{"compound": "sodium peroxide (Na2O2)", "space_group": "#194", "method": "rev-vdW-DF2", "volume [Å³/atom]": 12.5, "observed": "Na2O2 (P-62m): volume = 12.48 Å³/atom (diffraction)"}
{"compound": "Na2AgSb2", "space_group": "C2/m", "method": "r2SCAN+rVV10", "volume [Å³/atom]": 26.3}
{"compound": "magnesium selenite (MgSeO3)", "space_group": "#62", "method": "r2SCAN+rVV10", "volume [Å³/atom]": 11.2}
{"compound": "potassium tetraiodozincate (K2ZnI4)", "space_group": "#4", "method": "r2SCAN+rVV10", "volume [Å³/atom]": 39.8}
{"compound": "lithium superoxide (LiO2)", "space_group": "#166", "method": "LDA", "volume [Å³/atom]": 8.3, "observed": "LiO2 (Fm-3m): volume = 8.59 Å³/atom (diffraction)"}
{"compound": "ordered In0.1Ga0.4Al0.5Sb0.8As0.2", "space_group": "#3", "method": "r2SCANh", "volume [Å³/atom]": 28.1}
{"compound": "K3Mo4O12", "space_group": "Im-3m", "method": "r2SCAN", "volume [Å³/atom]": 12.3}
{"compound": "pyroxmangite (manganese metasilicate)", "method": "r2SCAN+U", "volume [Å³/atom]": 11.6, "observed": "volume = 11.60 Å³/atom (diffraction)"}
{"compound": "Pt2Fe2O7", "space_group": "#2", "method": "r2SCAN+U", "volume [Å³/atom]": 10.9}
{"compound": "T2-Al2MgC2", "method": "r2SCANh", "volume [Å³/atom]": 11.3, "observed": "volume = 11.49 Å³/atom (298 K, diffraction)"}
{"compound": "zinc monoantimonide (ZnSb)", "space_group": "#58", "method": "r2SCAN", "volume [Å³/atom]": 25.6, "observed": "ZnSb (Pbca): volume = 24.41 Å³/atom (diffraction)"}
{"compound": "BaBOF3", "space_group": "#14", "method": "rev-vdW-DF2", "volume [Å³/atom]": 13.0, "observed": "volume = 12.93 Å³/atom (296 K, diffraction)"}
{"compound": "Ge2AsO6", "space_group": "#136", "method": "r2SCAN", "volume [Å³/atom]": 9.8}
{"compound": "Ga12Zn5O2N14", "space_group": "#58", "method": "r2SCAN", "volume [Å³/atom]": 11.8}
{"compound": "AlLaN2", "space_group": "#33", "method": "r2SCAN", "volume [Å³/atom]": 15.0}
{"compound": "Na2SrMg2Ge2", "space_group": "R-3m", "method": "HSE06+D3", "volume [Å³/atom]": 23.4}